Compound, Symmetry, Case, Method, Result, experiment
NiCuIn, P3m1, -, PBEsol, cell length a 4.269 angstrom; c 10.60 angstrom; D_calc 9.416 g/cm^3; average nearest-neighbor distance 2.555 angstrom; min. Cu–1NN distance 2.578 angstrom; maximum distance from Cu to its first-shell neighbors 3.104 angstrom, -
Pb3SSe2, "Immm, orthorhombic", +2.4% biaxial strain in the (001) plane, PBE, cell length a 4.448 angstrom; lattice parameter b 6.304 angstrom; c 12.82 angstrom; D_calc 7.496 g/cm^3; average nearest-neighbor distance 3.065 angstrom; min. S–1NN distance 3.029 angstrom, -
WTi, "Cmmm, orthorhombic", +1% biaxial strain in the (010) plane, PBE, cell length a 3.205 angstrom; lattice parameter b 4.502 angstrom; c 4.530 angstrom; D_calc 11.78 g/cm^3; average nearest-neighbor distance 2.763 angstrom; min. W–1NN distance 2.763 angstrom, -
Zn2CdMg3O6, "Cm, monoclinic", -3% uniaxial strain along [010], PBEsol, cell length a 17.52 angstrom; lattice parameter b 3.208 angstrom; c 5.297 angstrom; D_calc 4.598 g/cm^3; average nearest-neighbor distance 1.979 angstrom; min. Zn–1NN distance 1.958 angstrom, -
GeC, "R3m, rhombohedral", -, r2SCAN, cell length a 3.228 angstrom; c 39.66 angstrom; D_calc 5.891 g/cm^3; average nearest-neighbor distance 1.977 angstrom; smallest separation between any germanium atom and another atom 1.977 angstrom, -
AgBaAs, "P63/mmc, hexagonal", -, PBE, cell length a 4.660 angstrom; c 9.094 angstrom; D_calc 6.216 g/cm^3; average nearest-neighbor distance 2.968 angstrom; min. As–1NN distance 2.691 angstrom; maximum distance from As to its first-shell neighbors 2.691 angstrom, a = 4.613 Å (X-ray diffraction)
tetragonal Mn2Sb, -, +1.5% uniaxial strain along [001], PBE, cell length a 3.890 angstrom; c 6.560 angstrom; D_calc 7.749 g/cm^3; average nearest-neighbor distance 2.683 angstrom; min. Sb–1NN distance 2.756 angstrom; maximum distance from Sb to its first-shell neighbors 2.798 angstrom, "unstrained Mn2Sb (tetragonal, P4/nmm): a = 4.088 Å, density = 7 g/cm³ (298 K)"
Ga3CdZn2Sc3O12, "Cm, monoclinic", -1% uniaxial strain along [010], PBEsol, cell length a 5.745 angstrom; lattice parameter b 9.805 angstrom; c 8.819 angstrom; D_calc 5.340 g/cm^3; average nearest-neighbor distance 1.976 angstrom; min. Zn–1NN distance 1.940 angstrom, -